[r2SCAN+rVV10] tetragonal NiCaPN (#129), (100) surface plane, 7.2 Å thick layer: work function Φ = 3.31 eV
[PBEsol] TaNb3Co8 (P3m1), neutral Nb vacancy (next to 12 Co and 4 Nb), 36-atom cell: density of electronic states g(E) within roughly 0.4 eV on either side of the Fermi level = 1.384 states/eV per atom, near-E_F spin polarization = -8.49 %, total spin magnetic moment of the cell = 10.1 μB, largest atomic spin magnetic moment = 0.696 μB
[LDA] Co2Pd2Ni3 (Imm2), (010) surface, 8.8 Å film: work function Φ = 4.88 eV
[r2SCAN] tetragonal Cu3Ag2 (#129), (101) surface plane, 11.3 Å thick layer: mean nearest-neighbor separation = 2.558 angstrom, distance between the top and bottom atomic planes of the slab = 10.56 angstrom, closest atom–atom distance = 2.386 angstrom
[HSE06] wolframite-type magnesium molybdate, (001) surface plane, 4.9 Å thick layer: calculated direct band gap = 5.406 eV; vs observed: MgMoO4 (C2/m): optical gap = 4.97 eV (the energy at which the edge's Urbach tails converge, from 100 to 500 K, by optical absorption, on a single crystal)
[PET-MAD-S 1.6 (machine-learned potential)] monoclinic Tl2TeCl2Br4 (#12), (110) surface plane, 11.9 Å thick layer: surface energy γ = 0.05 J/m^2
[HSE06+D3(BJ)] orthorhombic lanthanum(III) iodide (#63), sheet, 1 monolayer (remark: doubtful: it includes the strain energy of another functional's geometry): enthalpy of formation = -1.98 eV/atom
[HISS] CuSn2 (Fm-3m): calculated band-gap energy = 0.00 eV